[r2SCAN+rVV10] HfTl2Se3 in P21/m: atomic volume = 28 Å3/atom; vs measured: volume 27.78 Å³/atom (296 K, diffraction)
[r2SCAN] OsNa2SbO6 in P-1: atomic volume = 11 Å3/atom
[r2SCAN+rVV10] TiTaTe in P4/nmm: atomic volume = 21 Å3/atom
[r2SCAN] Cd3YCsTe5 in R3m: atomic volume = 37 Å3/atom
[r2SCAN] Y5CAs3 in R3m, no spin: atomic volume = 24 Å3/atom
[r2SCAN+rVV10] ZrMg2I6 in P3m1: atomic volume = 33 Å3/atom
[r2SCAN+rVV10] In2BiTe2 in R-3m: atomic volume = 36 Å3/atom
[r2SCAN] ErAs in P63/mmc: atomic volume = 24 Å3/atom; vs measured: ErAs (Fm-3m): volume 23.54 Å³/atom (diffraction)